| crystal | space group | system | method | remark | result | experiment |
|---|---|---|---|---|---|---|
| stishovite (SiO2) | P42/mnm | - | PBEsol | without LO-TO splitting | highest phonon wavenumber at q = 0 (without LO–TO splitting) 927 cm⁻¹ | highest zone-centre phonon = 967 cm⁻¹ (rutile (stishovite), Raman scattering) |
| NaNCO | R3m, rhombohedral | - | LDA | - | hole effective mass m_h* harmonically averaged over directions 2.154 m_e | - |
| K4H3Br | Pm-3m, cubic | - | PBEsol | - | relative permittivity ε_r (electronic contribution, averaged over directions) 2.756; directionally averaged long-wavelength refractive index 1.660; birefringence Δn (n_e − n_o) 0.000 | - |
| epsilon-TaN | P-62m, hexagonal | at 6 GPa | PBEsol | - | out-of-plane (c-axis) ρλ product 36.41 10⁻¹⁶ Ω m² | - |
| Na2ICl | P4/mmm | - | PBEsol | doubtful: the cell and its end members may not have kept one structure | NaCl–NaI mixing energy (Fm-3m endmembers as reference) 62.53 meV atom⁻¹ | - |
| Na4HI3 | Pm-3m, cubic | - | PBE | doubtful | conduction-band effective mass 0.44 m_e | - |
| TiMoN | I41md, tetragonal | - | PBEsol | - | intrinsic resistivity at 300 K 95.3 uOhm cm | - |
| CdTe | - | +1.5% biaxial strain in the (001) plane, other dimensions held | HSE06@PBE | - | theoretical E_gap 1.29 eV | unstrained CdTe (cubic, F-43m): band gap = 1.45 eV |
| WAl5 | P6322, hexagonal | - | r²SCAN | - | N(E) within ~0.4 eV of E_F 0.173 states/eV per atom | - |
| TaMoC2 | P-3m1, trigonal | - | LDA | - | ΔH_f -0.13 eV per atom | - |
| tetragonal BaO2 | I4/mmm, tetragonal | +2.4% biaxial strain in the (001) plane | r²SCAN | - | average volume per atom 17.2 Å³/atom | unstrained BaO2 (I4/mmm): volume = 16.52 Å³/atom (diffraction) |
| NbRe2 | I4/mmm | - | rev-vdW-DF2 | - | N(E) within ~0.2 eV of E_F 0.789 states/eV per atom; average Fermi velocity 6.241 10⁵ m/s | - |